r2SCAN run on CaAuO2 (space group C2/m), at the lattice parameters of SrAuO2 finished: minimum optical phonon frequency ω_min at the Γ point (imaginary modes negative) = 52.09 cm^-1
r2SCAN+rVV10 run on AgPt3 (space group Pmmm) finished: volume per atom = 15.5 Å3/atom [experimental value: AgPt3 (Pm-3m): volume = 14.83 Å³/atom (diffraction)]